Computed values

Calculations on CaBi₂ (Cmcm) with revPBE yield an enthalpy of formation of -0.52 eV per atom. With MS2, we obtain for Td-tungsten telluride an enthalpy of formation of -0.13 eV per atom. Measurements on WTe2 (Pmn21) find a formation enthalpy of -38 kJ/mol (single crystal, 298.15 K, fluorine combustion calorimetry). With r2SCAN+D4, we obtain for Cd₁₂Ge₁₇B₈O₅₈ (P4̄) an enthalpy of formation of -1.93 eV per atom. Calculations on PtTe (R-3m) with HSEsol yield an enthalpy of formation of -0.46 eV per atom. Calculations on perovskite KMgF3 (Pm-3m) with optB86b-vdW yield an enthalpy of formation of -3.46 eV per atom. Calculations on delafossite cuprous chromite with vdW-DF3-opt2 yield an enthalpy of formation of -1.58 eV per atom. As measured, it has a formation enthalpy of -670.8 kJ/mol (delafossite 3R, powder, 298 K, third-law analysis of literature emf data with measured heat capacity). Calculations on cubic perovskite BZO with GGA-PBEsol yield an enthalpy of formation of -3.38 eV per atom. Measurements on it find a formation enthalpy of -1780 kJ/mol (298 K, Barin's thermochemical tables). Calculations on Pb₂NbO₂(SeO₃)₂Cl (P2₁) with HSE06 yield an enthalpy of formation of -1.45 eV per atom.